Computed values

DFT (PBEsol) run on Sc3In, (111) slab, ≈8 Å thick, In → Mg substitution at the outermost In sites finished: mean density of states in a window of roughly ±0.2 eV centred on E_F = 1.728 states/eV per atom
r2SCAN meta-GGA run on ordered Mg0.5Zn0.5Se(11-20) surface (P3m1), 10.4 Å thin film finished: IP = 6.22 eV
PBE+D3 run on CdMg4ZnO6 (P1) (remark: doubtful: it includes the strain energy of another functional's geometry) finished: ΔE_mix vs. R3 CdZn5O6 and R3 CdMg5O6 = -1.096 meV atom⁻¹
r2SCAN meta-GGA run on Ga5AlSb4As2 (C2) finished: harmonic average of the effective mass of holes over crystal directions = 0.102 m_e, ΔE_mix vs. C222 Ga5AlSb6 and C222 Ga5AlAs6 = 15.57 meV atom⁻¹
rSCAN run on ordered Hf0.5Ti0.5O2(100) surface (I-4m2), 7.8 Å thin film finished: E_vac − E_CBM = 3.93 eV
DFT (PBE) run on ordered Si0.125Ge0.875 (Amm2) finished: unit-cell parameter a = 4.056 Å, unit-cell edge length b = 8.106 Å, lattice constant c = 11.43 Å
SevenNet-l3i5 (machine-learned potential) run on GaAlNAs (P3m1), (11-20) surface, 9.0 Å film finished: surface energy = 0.09 J m⁻²
DFT-LDA run on MgC2 (I4/mmm), P substituting for C, 1 in 16 (remark: doubtful) finished: total spin moment m_s of the cell = 0.250 μB, maximum local spin moment = 0.018 μB
DFT (PBEsol) run on TiFe3N (Pm-3m) finished: ρ = 7.503 g cm⁻³, average nearest-neighbor distance ⟨d_NN⟩ = 2.005 Å, avg. distance from Ti to its 12 NNs = 2.618 Å
DFT-LDA run on SnSi2CGe2 (P3m1), germanium-site bismuth (next to 3 Si and 1 Sn), 1 out of 8 finished: substitutional energy = 1.76 eV
DFT (PBE) run on Ni2In3(0001) surface (P-3m1), 10.6 Å thin film finished: mean density of states in a window of roughly ±0.2 eV centred on E_F = 0.455 states/eV per atom
CHGNet 0.3.0 (machine-learned potential) run on MoPH(11-20) surface (P-6m2), 4.5 Å thin film finished: surface energy = 1.06 J m⁻²
DFT (PBEsol) run on BaCoNiAs2(100) surface (I-4m2), 8.1 Å thin film finished: magnetic moment per atom = 0.00 μ_B/atom
r2SCAN meta-GGA run on ordered GaAs0.5Sb0.5 (P3m1), neutral arsenic self-interstitial, simulation box of 36 atoms (remark: doubtful: the moment doesn't fit the electron count, so bands are partly filled on this k-mesh) finished: total spin moment m_s of the cell = 0.542 μB, maximum local spin moment = 0.093 μB
SevenNet-l3i5 (machine-learned potential) run on RuCoGeSi (P21) finished: mean atomic volume = 13.0 Å³ per atom
RPBE run on Co3Pd (Pmm2) finished: mean density of states in a window of roughly ±0.4 eV centred on E_F = 0.851 states/eV per atom, degree of spin polarisation around E_F = -63.52 %, maximum local spin moment = 1.800 μB
HSE06@PBE run on HfSnO4 (Cmmm), neutral antisite hafnium on the tin sublattice, simulation box of 24 atoms finished: calculated largest eigenvalue gap in the neighborhood of the Fermi level = 4.132 eV, calculated gap between the highest occupied and lowest unoccupied levels = 4.132 eV
r2SCAN meta-GGA run on hexagonal GaP (remark: doubtful: it includes the strain energy of another functional's geometry) finished: ΔE_f = -0.50 eV/atom [experiment: GaP (sphalerite, F-43m): formation enthalpy = -24.4 kcal/mol (298 K, dissociation pressure)]
DFT (PBE) run on Sb, (10-11) film, about 11 Å thick, with Ge for the outermost Sb finished: work function = 4.39 eV
HSE06@PBE run on ordered PtTe1.25S0.75, isolated sheet (remark: doubtful) finished: E_vac − E_CBM = 3.97 eV
r2SCAN0 run on ordered W0.5Mo0.5O3 (Cmm2) finished: calculated largest eigenvalue gap in the neighborhood of the Fermi level = 3.105 eV, calculated gap between the highest occupied and lowest unoccupied levels = 3.105 eV
revTPSS run on RhCu3 (Cmmm) finished: mean density of states in a window of roughly ±0.4 eV centred on E_F = 0.664 states/eV per atom
DFT (PBEsol) run on Li3N (P6/mmm), neutral vacancy on the lithium sublattice (2-fold site), simulation box of 32 atoms finished: maximum local spin moment = 0.298 μB
r2SCAN+D3(BJ) run on chalcopyrite BeSnP2 finished: calculated bandgap = 1.18 eV
HSE06@PBE run on W3S4Se2 (Cm) finished: calculated lowest direct bandgap = 1.855 eV
DFT (PBE) run on orthorhombic PtSi(001) surface (Pnma), 6.0 Å thin film finished: surface energy = 1.41 J m⁻²
DFT (PBE) run on halite (NaCl) finished: mean atomic volume = 23.0 Å³ per atom [experiment: volume = 22.19 Å³/atom (diffraction)]
WC run on CuO(101) surface (P42/mmc), 7.7 Å thin film finished: mean density of states in a window of roughly ±0.2 eV centred on E_F = 0.670 states/eV per atom
r2SCAN+D3(BJ) run on SbBiSeTe2 (R3m), isolated sheet, thickness of 3 layers (remark: doubtful) finished: E_vac − E_CBM = 4.38 eV
vdW-DF-cx run on post-perovskite CaPtO3, neutral vacancy on the oxygen sublattice (4-fold site), 30-atom supercell, elemental reference states (remark: doubtful: it includes the strain energy of another functional's geometry) finished: formation energy E_f = 3.22 eV
HSE06 hybrid DFT run on BiSb3Se3Te3 (Cm), isolated sheet, 1L nanosheet (remark: doubtful) finished: IP = 5.81 eV
rev-vdW-DF2 run on Al3InSb3N (R3m) finished: mean density of states in a window of roughly ±0.4 eV centred on E_F = 0.355 states/eV per atom, ΔE_mix vs. P-43m In4Sb3N and P-43m Al4Sb3N = -9.584 meV atom⁻¹